Simulation summary

AgLi5AlSn (space group #160), Mg dopant on an Ag site (Mg_Ag), site fraction 1/4
functional: PBE+D3(BJ)
density of states within about 0.4 eV of the Fermi energy: 0.311 states/eV per atom

Pt4SeS7 (space group #156), sheet, layer count 2
functional: r2SCAN+D3(BJ)
remark: doubtful
valence band maximum below the vacuum level: 6.05 eV

LaPt2Zn (space group #194)
functional: GGA-PBEsol
density of states within about 0.4 eV of the Fermi energy: 0.457 states/eV per atom

γ-AlH3, (0 1 0) surface, t_film = 7.3 Å
functional: r²SCAN
remark: doubtful: the cells may differ in a second way, such as a distortion that only some of them made, so their differences needn't come from the stated change
calculated minimum direct band gap: 3.329 eV
measured: bulk AlH3 (R-3c): optical gap 3.72 eV (powder, UV-vis diffuse reflectance absorption edge)

rutile-type WO2, (1 1 0) surface, t_film = 3.5 Å
functional: GGA-PBE
E_surf: 1.41 J/m^2

Si (space group C2/m), (100) surface, 10.4 Å film, hydrogen-capped
functional: r²SCAN
valence band maximum below the vacuum level: 5.02 eV

MgCd3O4 (space group #215)
functional: HSE03
calculated energy band gap: 1.62 eV

MgPbSSe (space group #160), (11-20) surface, t_film = 4.0 Å
functional: HSE06@PBE
valence band maximum below the vacuum level: 5.91 eV

Ru2CoCuAl2 (space group #65)
functional: GGA-PBE
density of states within about 0.2 eV of the Fermi energy: 0.815 states/eV per atom
degree of spin polarisation around EF: -21.56 %
largest local spin magnetic moment μ_spin: 1.183 μB

Zr8N8Cl6IBr, sheet
functional: PET-OMAD-S (machine-learned potential)
ΔE_mix vs. isostructural 2D Zr4N4Cl3Br and 2D Zr4N4Cl3I: 0.124 meV/atom

MgCd4SSe4 (space group #44), (1 0 0) surface, t_film = 4.3 Å
functional: PBE+D3
electron affinity: 3.39 eV

SnGe3O8 (space group #47)
functional: rigid-ion Morse (force field)
average volume per atom: 10.0 Å³ per atom

Ga3AlAs4 (space group #156), Hg dopant on an Al site (Hg_Al), site fraction 1/4
functional: MACE-MPA-0 (machine-learned potential)
substitutional energy: 1.65 eV

HT-LiCoO2, Cr dopant on a Co site (Cr_Co), +2% (0001) epitaxial strain, dopant fraction 1/13
functional: GGA-PBE
length of lattice vector a: 2.905 angstrom
unit-cell edge length c: 13.93 angstrom
avg. dopant–NN distance (6 neighbors): 1.996 angstrom
ΔV_atom/V_atom: 0.458 %

Fe2Co5, (100) film, roughly 8 Å in thickness, a {310} face of the cubic parent, outermost iron substituted with manganese
functional: GGA-PBE
density of states within about 0.2 eV of the Fermi energy: 1.112 states/eV per atom
degree of spin polarisation around EF: -66.84 %
largest local spin magnetic moment μ_spin: 3.660 μB

In2TeSe (space group #160), sheet, layer count 2
functional: PBE+D3(BJ)
remark: doubtful
valence band maximum below the vacuum level: 5.57 eV

LiCrTiO4 (space group #74)
functional: GGA-PBEsol
calculated largest gap near EF: 0.962 eV
calculated ε(lowest unoccupied) − ε(highest occupied): 0.962 eV

Co2PdNi (space group #47), (1 1 0) surface, t_film = 8.3 Å
functional: GGA-PBE
total magnetic moment per atom: 1.18 μB/atom

In (space group #229), (1 1 1) surface, t_film = 4.3 Å
functional: r²SCAN
E_surf: 0.46 J/m^2
measured: In (I4/mmm): mean surface energy 0.6 J/m²

In2CO (space group #156), H dopant on an O site (H_O), site fraction 1/9
functional: GGA-PBE
substitutional energy: 3.70 eV

Ag2InGaSe4 (space group #82), neutral missing Se atom (v_Se), supercell of 32 atoms
functional: r²SCAN
calculated largest gap near EF: 1.044 eV
calculated ε(lowest unoccupied) − ε(highest occupied): 1.044 eV
measured: undoped AgGa0.5In0.5Se2 (alloy, I-42d): band gap 1.4 eV (optical transmission edge)

Y2GeSiO7 (space group Cm), N substituting for O (site 5 of 5), 1 in 21
functional: HSE06@PBE
calculated ε(lowest unoccupied) − ε(highest occupied): 3.001 eV
total spin magnetic moment of the cell: 1 μB
largest local spin magnetic moment μ_spin: 0.279 μB

Al2SeS (space group #31), (1 0 0) surface, t_film = 5.6 Å
functional: GGA-PBE
avg. NN distance rNN: 2.277 angstrom
slab thickness between the outermost nuclei: 4.362 angstrom
smallest interatomic separation: 2.170 angstrom

Sn3SiC4 (space group #156)
functional: PET-OMat-S (machine-learned potential)
E_f: 0.77 eV per atom

TiFeI6 (space group #146)
functional: rVV10
average volume per atom: 34.8 Å³ per atom

AlBN2 (space group #26), (0 1 0) surface, t_film = 15.0 Å
functional: LDA
electron affinity: 3.37 eV

Pb2SnO3 (space group P21/m)
functional: MACE-MPA-0 (machine-learned potential)
remark: doubtful: it includes the strain energy of another functional's geometry
E_f: -1.31 eV per atom

Mo2GeSi3 (space group #38), (0 1 0) surface, t_film = 9.1 Å
functional: GGA-PBE
remark: doubtful: it includes the strain energy of another functional's geometry
E_surf: 1.99 J/m^2

1T-SnSe2 (space group P-3m1), sheet, 1 layer
functional: r²SCAN
remark: doubtful: it includes the strain energy of another functional's geometry
E_f: -0.42 eV per atom

InGaAl2P4 (space group Cm), (010) surface, 9.9 Å film
functional: PBE+D3(BJ)
remark: doubtful: it includes the strain energy of another functional's geometry
E_surf: 0.99 J/m^2

Al3PAs2 (space group P3m1), (11-20) surface, 6.0 Å film
functional: PET-OMat-S (machine-learned potential)
E_surf: 0.79 J/m^2

InSc2N3 (space group #71), (0 1 0) surface, t_film = 9.1 Å
functional: LDA
electron affinity: 3.32 eV